Computed values

As measured, GaAs0.4P0.6 (alloy, F-43m) has a band gap of 2.1 eV (300 K).
Q: What does BLYP give for Ga₅P₃As₂ (Imm2)?
A: The computed band gap is 1.0 eV.

Task: estimate the r2SCAN result for the (001) surface of Mo2IrNiGe2 (P-4m2) (6.3 Å film).
Answer: surface energy σ 1.4 J m⁻²

Q: What does SevenNet-l3i5 (machine-learned potential) give for the neutral As vacancy (V_{As}) (site 4 of 4) in Ga₂Al₂PAs₃ (Cm) (32-atom supercell, elemental reference states)?
A: The defect formation enthalpy ΔH_f is 3.5 eV.

Q: What does HSE06 give for a neutral Ba interstitial (Baᵢ) in Ba₃MgTaNbO₉ (P3m1) (30-atom supercell, elemental reference states) (remark: doubtful: it includes the strain energy of another functional's geometry)?
A: The defect formation enthalpy ΔH_f is 8.3 eV.

Q: What does r2SCAN give for CoPd2Se4 (C2/m)?
A: The crystal density is 7.712 g/cm3, the average nearest-neighbour interatomic distance is 2.448 Å, the length of lattice vector a is 12.37 Å, the unit-cell edge length b is 3.654 Å, the c-axis lattice parameter is 6.369 Å and the conventional unit-cell parameter β is 118.5 deg.

Q: What does HSE06 give for TaNi2AlGe2 (I4mm) (remark: doubtful: the cell and its end members may not have kept one structure)?
A: The mixing enthalpy with respect to P4/mmm TaNi₂Al₃ and P4/mmm TaNi₂Ge₃ is -45.92 meV/atom.

Task: estimate the PBEsol result for a (1 0 0)-oriented surface of Ba₂UCuO₆ (I4/m) (thickness t = 5.7 Å).
Answer: computed band gap 0.5 eV

Task: estimate the HISS result for a (1 0 0)-oriented surface of GaAlAsSb (Pmm2) (thickness t = 14.6 Å).
Answer: computed band gap 1.3 eV

Task: estimate the r2SCAN result for Y₅Pd₄Ga (P4/mmm).
Answer: E_f -0.9 eV/atom

Q: What does MACE-MPA-0 (machine-learned potential) give for BaInTeO₆ (P312)?
A: The bulk modulus B is 64 GPa.

Q: What does SOGGA11 give for Sc₆P₂S₃O (P1̄)?
A: The DOS near E_F (about ±0.4 eV) is 0.409 states/eV per atom.

Q: What does r2SCAN give for neutral In on the Pd site (In_{Pd}) (next to 4 In and 8 Pd) in Pd₅AuIn₂ (I4/mmm) (32 atoms per supercell) (remark: doubtful)?
A: The DOS near E_F (about ±0.4 eV) is 0.271 states/eV per atom.